Calculated properties

| compound | space group | system | method | calculated VBM–CBM gap [eV] | expt. |
|---|---|---|---|---|---|
| Ti₂ZnZr₃ | - | (110)-cut slab, thickness ~9 Å, V replacing the outermost Ti atoms | PBEsol+DMFT | 0.00 | - |
| HfSb2 | I4/mcm | (101) surface, 6.8 Å film | optB88-vdW | 0.00 | - |
| orthorhombic BaCu₂Se₂ | - | - | HSE06 | 1.80 | band gap 1.8 eV (powder, 295 K, diffuse reflectance) |
| Sr4ZnIn3 | P4/mmm | - | HSE06 | 0.00 | - |
| ordered In₀.₆Ga₀.₄As₀.₂Sb₀.₈ (100) surface | No. 44 | 8.9 Å thick film | HISS | 1.26 | - |
| Cl₆K₂RbTi | No. 148 | - | r2SCAN | 0.77 | - |
| Ta2MoSi2 | P4/mbm | (100) surface, 6.5 Å film | HSE03 | 0.20 | - |
| La₂Rh₂Zn (001) surface | No. 15 | 3.8 Å thick film | r2SCAN | 0.00 | - |